DFT results

When triclinic Pt₆Cu₈SnPb in No. 2 ((001) biaxial strain, ε = -1%) is calculated with r2SCAN meta-GGA, the average volume per atom is 14.2 A^3/atom.
We ran optB88-vdW on trigonal SbSe in No. 164 and found that its average volume per atom is 29.3 A^3/atom.
When Ba2FeTaO6 in P4/mmm is calculated with r2SCAN meta-GGA (remark: not the ground state), the average volume per atom is 13.5 A^3/atom.
When orthorhombic CuInSbO₄ in No. 74 is calculated with SevenNet-0 (machine-learned potential), the average volume per atom is 13.9 A^3/atom.
When Ta4RhSi in I422 is calculated with HSE12s, the average volume per atom is 16.5 A^3/atom.
When Zn2P2O7 in P21/c is calculated with PET-OMat-S (machine-learned potential), the average volume per atom is 11.7 A^3/atom. As measured, Zn2P2O7 (C2/c) has a volume of 10.96 Å³/atom (diffraction).
When Zr4WGe3 in I4/mcm is calculated with PET-OMat-S (machine-learned potential), the average volume per atom is 18.6 A^3/atom.
We ran r2SCAN+rVV10 on trigonal TaPt₂S₂Se₄ in No. 156 and found that its average volume per atom is 21.3 A^3/atom.
We ran PET-OMAD-S (machine-learned potential) on rhombohedral WRu₄NiAl₂ in No. 166 ((101̄0) biaxial strain, ε = +1.2%) and found that its average volume per atom is 13.5 A^3/atom.
We ran GGA-PBEsol on orthorhombic Cs₂Na₂HfTe₄ in No. 21 and found that its average volume per atom is 42.2 A^3/atom.
When Hf2Co3NiSi4 in C222 is calculated with r2SCAN meta-GGA, the average volume per atom is 13.1 A^3/atom.
When Hg3Mg5S7Se in P3m1 is calculated with PET-MAD-S 1.6 (machine-learned potential), the average volume per atom is 24.4 A^3/atom.
When alpha-titanium aluminium carbide 312 ((112̄0) biaxial strain, ε = -2%) is calculated with HSE06 hybrid DFT, the average volume per atom is 12.1 A^3/atom.
When orthorhombic ordered Mg₀.₄Cd₀.₆S₀.₆Se₀.₄ in No. 44 (ε_[001] = +0.5%, uniaxial) is calculated with GGA-PBEsol, the average volume per atom is 25.2 A^3/atom.
When tetragonal ordered In₀.₇₅Al₀.₂₅As₀.₅Sb₀.₅ in No. 115 (ε_[100] = +2.4%, uniaxial) is calculated with r2SCAN meta-GGA, the average volume per atom is 30.3 A^3/atom.
When CH3F2NOS in P-1 is calculated with r2SCAN+D3(BJ), the average volume per atom is 11.1 A^3/atom.